Calculated properties

With BLYP, we obtain for Ga₃Sc₃YN₇ (No. 160) a calculated smallest direct gap of 1.187 eV.
Calculations on Zn₂MgO₃ (No. 156) (biaxially strained by +3% in the (0001) plane, cell otherwise fixed) with HSE06@PBE yield a calculated smallest direct gap of 2.818 eV. Experimentally, Zn2MgO3 (alloy, P63mc) has a band gap of 3.99 eV (film, optical transmission).
With DFT (PBEsol), we obtain for rubidium hexafluoroantimonate (RbSbF₆) (No. 148) (ε_biax = +1.2% in the (101̄0) plane) a calculated smallest direct gap of 4.990 eV.
With PBE+D3, we obtain for CuAu-ordered GaAlN2 (P-4m2) (-1% biaxial strain in the (110) plane) a calculated smallest direct gap of 2.691 eV.
With DFT (PBE), we obtain for cesium hexabromostannate (Cs₂SnBr₆) (No. 225) (at the lattice parameters of Cs₂SnI₆) a calculated smallest direct gap of 1.774 eV.
With PBE0@PBE, we obtain for MgBaNa₂PNO₈ (No. 143) (uniaxial strain ε = +3.6% along [112̄0]) a calculated smallest direct gap of 7.187 eV.
Calculations on LuYO3 (P3m1) with GW (G0W0 from PBE) (remark: doubtful: the result may have an error that comes from the set-up or the analysis) yield a calculated smallest direct gap of 4.431 eV.
With r2SCAN meta-GGA, we obtain for SnSiO₄ (No. 3) (at 3 gigapascals) a calculated smallest direct gap of 2.866 eV.